Computed values

Task: estimate the vdW-DF-C09 result for one-dimensional long-period superstructure PdCu$_3$ [P4/mmm] (at 1.5 GPa).
Answer: D(E) averaged from about 0.4 eV below to about 0.4 eV above E$_F$ 0.283 states/eV per atom

Q: What does DFT-PBE give for ordered W$_{0.5}$Mo$_{0.5}$O$_3$ [Cmm2] (+1.5% uniaxial strain along [001]) (remark: doubtful)?
A: The m$_h$* (harmonic average over directions) is 1.664 m_e.

Q: What does DFT-PBEsol give for ordered Zr$_{0.5}$Ti$_{0.5}$Nb$_2$N$_3$ [C2] (at 6 GPa)?
A: The V/N is 10.3 Å^3/atom.

Task: estimate the r2SCAN+rVV10 result for ScBiSe$_2$Te [R3m].
Answer: electron band mass 0.71 m_e

Task: estimate the r2SCAN+D3(BJ) result for SnMoO$_5$ [Amm2] (at 15 GPa).
Answer: calculated energy band gap 0.00 eV

Task: estimate the DFT-PBE result for YPt$_2$Pb$_2$ [I4/mmm].
Answer: V/N 25.1 Å^3/atom

In the lab, unstrained HgAs2O6 (P-31m) shows a volume of 11.28 Å³/atom (293 K, diffraction).
Q: What does PET-OMat-S (machine-learned potential) give for HgAs$_2$O$_6$ [P-31m] (+2.25% biaxial strain in the (0001) plane)?
A: The V/N is 12.4 Å^3/atom.

Task: estimate the PET-MAD-S 1.6 (machine-learned potential) result for LaPbAlTiO$_6$ [P4$_2$/mmc] (-1% biaxial strain in the (001) plane).
Answer: E$_{strained}$ − E$_{unstrained}$ 2.641 meV per atom and mean in-plane stress (negative in compression) -3.704 GPa

Task: estimate the EAM (force field) result for Ti2CoCu [P4/mmm] (+1% uniaxial strain along [100]).
Answer: E$_{strained}$ − E$_{unstrained}$ 0.238 meV per atom and uniaxial stress (+ tensile, − compressive) 0.569 GPa

Q: What does DFT-r2SCAN give for Cu2InAlO5 [P63/mmc]?
A: The magnetic moment is 0.22 μ_B/atom.

Task: estimate the DFT-r2SCAN result for ordered Cs$_{0.75}$Rb$_{0.25}$ [Fm-3m] (-2% biaxial strain in the (111) plane).
Answer: D(E) averaged from about 0.2 eV below to about 0.2 eV above E$_F$ 0.988 states/eV per atom and Fermi-surface average of v$_F$ 4.616 10⁵ m/s

Q: What does RPBE give for ordered Cd$_{0.5}$Zn$_{0.5}$Se [R3m]?
A: The V/N is 27.8 Å^3/atom.